DFT results

Within HISS, the (010) surface of Pt3In2Sb (space group Cmcm) (10.6 Å film) (remark: doubtful) is found to have an average DOS within approximately ±0.2 eV of the Fermi level of 0.384 states/eV per atom. Within HISS, AuGaS2(010) (space group Cc, monoclinic) (8.4 Å thick) is found to have an IP of 6.76 eV. ZrPd5In4 (space group P4/mmm, tetragonal) was studied in PET-OMat-S (machine-learned potential) (remark: without LO-TO splitting), where its highest optical phonon frequency at Γ equals 179 cm⁻¹. A neutral P vacancy (site 4 of 4) in GaAl7P4As4 (space group P1) (32-atom cell) was studied in r2SCAN meta-GGA, where its average outward breathing displacement of the defect's nearest neighbours equals -0.174 angstrom and its largest displacement magnitude among host-lattice atoms equals 0.379 angstrom. Within HSE06 hybrid DFT, neutral Ag_Rb in Rb2ScAgF6 (space group Fm-3m, cubic) (30-atom cell, μ_i = μ_i(pure element)) (remark: doubtful: it includes the strain energy of another functional's geometry) is found to have a defect formation energy of 4.33 eV. Within PET-OMat-S (machine-learned potential), Ge_Si in Heusler Co2FeSi (1/8 substitution) is found to have a substitution energy of 0.81 eV. Within r2SCAN meta-GGA, Ni_Pt (9-fold site) in HfPtAl (space group P-62c, hexagonal) (1/12 substitution) is found to have an average DOS within approximately ±0.4 eV of the Fermi level of 0.363 states/eV per atom. SrPtZn(100) (space group P4/nmm, tetragonal) (4.3 Å thick) was studied in DFT (PBEsol), where its workfunction equals 2.71 eV. Mg substituting for Ag in Ag2CdSnS3Se (space group Cm) (1 in 8) was studied in HSE06 hybrid DFT (remark: doubtful), where its theoretical widest band gap in the vicinity of the Fermi level equals 0.982 eV. SiSbTe3 (space group R-3, rhombohedral) was studied in optPBE-vdW, where its directional harmonic mean hole mass ⟨1/m_h*⟩⁻¹ equals 0.639 m_e, its G_Hill equals 11.03 GPa, its E_VRH equals 27.89 GPa, its elastic stiffness constant C11 equals 55.81 GPa and its elastic stiffness constant C12 equals 17.71 GPa. Zr3S(010) (space group Cmcm, orthorhombic) (15.0 Å thick) was studied in r2SCAN+SOC, where its average DOS within approximately ±0.2 eV of the Fermi level equals 0.911 states/eV per atom. Within HSE12s, ordered Ba0.5Ca0.5(100) (space group P4/nmm, tetragonal) (14.0 Å thick) (remark: doubtful: it includes the strain energy of another functional's geometry) is found to have a surface energy per unit area of 0.38 J/m². RbKMg2BiSb (space group Imm2) was studied in r2SCAN meta-GGA, where its average distance between Sb and its 4 nearest neighbours equals 2.931 angstrom. Cl_S in ordered Mg0.5Cd0.5S0.25Te0.75 (space group Pm, monoclinic) (1/4 substitution) was studied in DFT (PBEsol), where its substitution energy equals 0.79 eV. Within DFT-LDA, CrRh(110) (space group P4/mmm, tetragonal) (9.2 Å thick) (remark: doubtful) is found to have a magnetic moment per atom of 0.60 μB per atom. Sc substituting for Hf in HfRu3C (space group Pm-3m) (1 in 8) was studied in HSE06 hybrid DFT, where its average DOS within approximately ±0.4 eV of the Fermi level equals 0.211 states/eV per atom. RbTlO(010) (space group C2/m, monoclinic) (11.0 Å thick) was studied in HISS+SOC, where its theoretical lowest direct bandgap equals 2.172 eV. A neutral S vacancy in Rb2Zn2OS2 (space group C2/m) (28-atom cell, from the pure elements) was studied in r2SCAN meta-GGA, where its defect formation energy equals 3.89 eV. A two-dimensional (2D) nanosheet of TiSn2Pt2Se10 (space group C2/m, monoclinic) (2 layers thick) was studied in r2SCAN+D3(BJ)-ATM, where its IP equals 5.83 eV. Experiment gives HgC4N2H4Br2 (C2/m) a volume of 14.24 Å³/atom (100 K, diffraction). HgC4N2H4Br2 (space group C2/m) was studied in HSE06 hybrid DFT (remark: doubtful: this method may have relaxed the cell to another structure than the given one), where its mean atomic volume equals 17.8 Å³ per atom. Within WC, the (100) surface of RbNaO (space group P4/nmm) (10.1 Å film) is found to have an IP of 2.45 eV. K2PdSSe (space group Cm, monoclinic) was studied in r2SCAN meta-GGA, where its ρ_calc equals 3.825 g cm⁻³, its ⟨d_NN⟩ equals 2.764 angstrom, its cell parameter a equals 13.26 angstrom, its lattice parameter b equals 9.534 angstrom, its lattice constant c equals 8.174 angstrom and its β angle of the conventional unit cell equals 96.53 deg. A two-dimensional (2D) nanosheet of Ti2PSe2 (space group R-3m, rhombohedral) (2 layers thick) was studied in HISS, where its average DOS within approximately ±0.2 eV of the Fermi level equals 0.319 states/eV per atom. Within PBEsol+DMFT, a neutral Nb-on-Sr antisite in Sr2TaNbO6 (space group P4/mmm) (40-atom cell) is found to have a maximum long-time d-shell magnetic moment in the paramagnetic phase of 0.505 μ_B and a largest unscreened (instantaneous) d-shell local moment of 1.717 μ_B. Within r2SCAN meta-GGA, W3Te4(0001) (space group R-3, rhombohedral) (7.8 Å thick) is found to have an E_vac − E_CBM of 4.54 eV. Within vdW-DF3-opt2, Al_Ge in BaPt4Ge12 (space group Im-3, cubic) (8.33% Al doping) is found to have an average DOS within approximately ±0.4 eV of the Fermi level of 0.452 states/eV per atom. Sb substituting for As in chalcopyrite ZnSiAs2 (space group I-42d) (1 in 16) was studied in HSE06 hybrid DFT, where its substitution energy equals 0.73 eV. NpAsS(100) (space group P4/nmm, tetragonal) (9.5 Å thick) was studied in DFT-LDA, where its magnetic moment per atom equals 1.18 μB per atom. Neutral O_i in Mg2Cd4S3Se3 (space group P3m1, trigonal) (36 atoms/cell) was studied in HSE06 hybrid DFT, where its largest displacement magnitude among host-lattice atoms equals 0.828 angstrom. Within r2SCAN+rVV10, Ru substituting for Cu in Cu2O (space group Pn-3m) (1 in 16) is found to have a total magnetic moment per cell of 3 μ_B and a maximum site-projected spin moment of 1.895 μ_B. Within DFT (PBEsol), MgAlGaSnAs4 (space group I-4) is found to have a mean atomic volume of 25.1 Å³ per atom. Ca2Cu2Ga(100) (space group C2/c, monoclinic) (13.7 Å thick) was studied in DFT-LDA, where its average DOS within approximately ±0.2 eV of the Fermi level equals 0.547 states/eV per atom.